Simulation summary

MnInAl2 [I4/mmm] | r²SCAN (remark: doubtful) | average volume per atom: 17.1 A^3/atom
Ti2Ru3AgAl2 [P4/mmm, #123] | LDA | average volume per atom: 13.9 A^3/atom
NaGaSi [P4/nmm, #129] | WC | average volume per atom: 20.9 A^3/atom
LaAsTe [P4/nmm, #129] | HSE | average volume per atom: 28.2 A^3/atom [lab value: LaAsTe (Pnma): volume 28.05 Å³/atom (153 K, diffraction)]
Sr2Sn4TeS5 [C2, #5] | r²SCAN | average volume per atom: 28.5 A^3/atom
rutile ruthenium dioxide | LDA | average volume per atom: 10.1 A^3/atom [lab value: volume 10.45 Å³/atom (diffraction)]
Fe3CoPt2 [P4/mmm, #123] | GGA-PBEsol | average volume per atom: 12.6 A^3/atom
MoRu2Co [P4/mmm, #123] | TM | average volume per atom: 13.1 A^3/atom
BaSrGa2Al2 [P4mm] | GGA-PBEsol | average volume per atom: 25.5 A^3/atom
AuSnSb [F-43m, #216] | AM05 | average volume per atom: 25.3 A^3/atom
Mg3HgS4 [P-43m], at 4 GPa | PET-MAD-S 1.6 (machine-learned potential) | average volume per atom: 22.1 A^3/atom
ScNi5Al4 [P4/mmm, #123] | HSE | average volume per atom: 12.5 A^3/atom
HfNbC [R3m] | PET-OMAD-S (machine-learned potential) | average volume per atom: 14.9 A^3/atom
HfTiMnNi [P4mm, #99] | HSE | average volume per atom: 14.5 A^3/atom
NiPbO3 [R-3, #148] | r²SCAN+rVV10 | average volume per atom: 14.2 A^3/atom
Mg3SiO [Pm-3m, #221] | r²SCAN | average volume per atom: 14.7 A^3/atom